In experiments on LaPt2 (Fd-3m), a = 7.755 Å (diffraction). cubic Laves phase LaPt2 was studied in DFT (r2SCAN), where its a equals 7.837 Å.